## Sc2InGa2N5 in R-3m, on the lattice of Sc2InAl2N5
LAK results
calculated band gap: 2.3 eV

## YCo2NiSn2 in No. 189
PBE results
lattice constant a: 9.196 Å
lattice constant c: 4.268 Å

## TiO2 in No. 154
revPBE results
volume: 20 Å³/atom
experiment: TiO2 (P42/mnm): volume = 10.40 Å³/atom (diffraction)

## YbScSi2 in No. 38, +1.5% biaxial strain in (100), no Poisson relaxation
PBE results
remark: doubtful
density of states within about 0.2 eV of the Fermi level: 0.591 states/eV per atom
mean Fermi velocity: 3.427 10⁵ m/s
energy relative to the unstrained cell: 4.748 meV/atom

## SiGe in No. 156
Tersoff (force field) results
remark: without LO-TO splitting
highest zone-center phonon frequency: 504 cm-1
experiment: Si0.5Ge0.5 (diamond-type random alloy, Fd-3m): highest zone-centre phonon = 490 cm⁻¹ (film, 300 K, Raman scattering)

## Ge5Si9 in No. 160
PBE results
lowest optical phonon at the zone centre (negative if imaginary): 45.56 cm⁻¹

## NaGaSe2 in No. 140
PBE results
formation energy: -0.8 eV/atom

## Pt4Ni2Ge2Si in No. 38
PBEsol results
density of states within about 0.2 eV of the Fermi level: 0.240 states/eV per atom